1. YSc3InN5 (space group Cm), +2% biaxial strain in the (010) plane: PET-OMAD-S+D3(BJ) (machine-learned potential) volume per atom 12.1 Å3/atom
2. Bi2Sb2As3Br3 (space group Cm), uniaxial strain ∥ [010]: -1.2%: PBE+D3(BJ) a 15.28 Å, unit-cell parameter b 4.004 Å, c 9.209 Å, mass per unit volume 6.637 g/cc, nearest-neighbor distance averaged over all atoms 2.750 Å, d_min(Bi–first shell) 2.786 Å
3. Sn2MgO3 (space group P4/nmm), under biaxial strain of -2.25% in the (001) plane: rev-vdW-DF2 a 3.828 Å, c 14.09 Å, mass per unit volume 4.982 g/cc, nearest-neighbor distance averaged over all atoms 2.140 Å, d_min(Mg–first shell) 1.933 Å, longest Mg–neighbour distance in the first coordination sphere 1.933 Å
4. Fe6Co5Ni (space group Cmmm), biaxially strained by +2% in the (100) plane, cell otherwise fixed: DFT (PBE) net magnetic moment μ 2.20 Bohr magnetons per atom
5. alpha-manganese(II) telluride (space group P6_3/mmc): DFT (PBE) a 4.109 Å, c 6.448 Å, mass per unit volume 6.431 g/cc, nearest-neighbor distance averaged over all atoms 2.868 Å; vs expt.: a = 4.148 Å (hexagonal alpha (NiAs type), powder XRD refinement), density = 6.08 g/cm³ (α, NiAs type, 293 K, X-ray unit cell volume)
6. CaLiNiP2 (space group I-4m2): DFT (PBEsol) calculated bandgap 0.00 eV
7. L10 NiPt: SevenNet-0 (machine-learned potential) total energy with respect to the CuPt structure type -80.88 meV per atom
8. CaSn3O4, free-standing 2D crystal, lattice parameters set to PbSn3O4 values: HSE06@PBE calculated bandgap 2.53 eV